DFT results

Compound & Space group & System & Functional & Remark & Result & observed \\
\hline
CaLaTi4Ir6 & I4/mmm & - & vdW-DF & doubtful: it includes the strain energy of another functional's geometry & ΔE_mix vs. P4/mmm CaTi2Ir3 and P4/mmm LaTi2Ir3 -2.021 meV atom⁻¹ & - \\
ordered AlSiAs0.25P0.75 & Cm & - & rev-vdW-DF2 & doubtful: it includes the strain energy of another functional's geometry & ΔE_mix vs. P3m1 AlSiP and P3m1 AlSiAs 1.214 meV atom⁻¹ & - \\
RuIr2Cu & P4/mmm & - & rev-vdW-DF2 & - & density of states within about 0.2 eV of the Fermi energy 0.807 states/eV per atom; mean Fermi speed 4.850 10⁵ m/s & - \\
Be4CdTe5 & I-4m2 & +0.8% uniaxial strain along [001] & DFT (PBEsol) & without LO-TO splitting & top zone-centre optical mode 516 cm⁻¹ & - \\
α-Si3N4 & - & +1.5% biaxial strain in the (11-20) plane & DFT (PBEsol) & - & atomic volume 11 Å^3/atom & unstrained Si3N4 (P31c): volume 10.49 Å³/atom (diffraction) \\
BaSrSnS4 & Ama2 & - & HSE06 hybrid DFT & - & avg. distance from Ba to its 7 NNs 3.271 Å & - \\
AuTaF6 & P42/mcm & - & mBEEF & doubtful & hole effective mass (harmonic mean over directions) 2.705 mₑ & - \\
Ag2CuAl & Imm2 & - & DFT (PBEsol) & without LO-TO splitting & top zone-centre optical mode 253 cm⁻¹ & - \\